Calculated properties

NiTmP in F-43m was studied in PBEsol, where its ρ equals 8.568 g/cm3, its average nearest-neighbour interatomic distance equals 2.534 Å, its unit-cell parameter a equals 5.853 Å and its P-site bond length averaged over the 4 nearest neighbours equals 2.534 Å. Mn2LaSi2 in I4/mmm ((001)-plane biaxial strain: +1.5%) was studied in PET-OMat-S (machine-learned potential), where its cell volume per atom equals 17.3 Å3/atom. As measured, unstrained Mn2LaSi2 (I4/mmm) has a volume of 17.96 Å³/atom (diffraction). Within PBEsol, SnPbSeTe in P4/mmm (-2% [110] uniaxial strain) is found to have a strain energy of 5.598 meV per atom and a tension-positive uniaxial stress of -3.026 GPa. Within GFN1-xTB (tight binding), GeTi3O8 in P312 (uniaxial ε_[0001] = -4.5%, ε⊥ = 0) (remark: without LO-TO splitting) is found to have a highest phonon wavenumber at q = 0 (without LO–TO splitting) of 961 cm^-1. Within LAK, NaKBr3 in R-3c (remark: doubtful: it includes the strain energy of another functional's geometry) is found to have a formation energy of -1.46 eV/atom. Within PBEsol, Cu8NiPt3 in Pmmm is found to have a calculated Eg of 0.00 eV. Within PBEsol, L12 lanthanum tristannide is found to have a lowest zone-center optical phonon frequency (negative if imaginary) of 60.05 cm^-1. Ga2RuMn in P4/mmm was studied in BLYP, where its magnetic moment equals 0.64 μB per atom.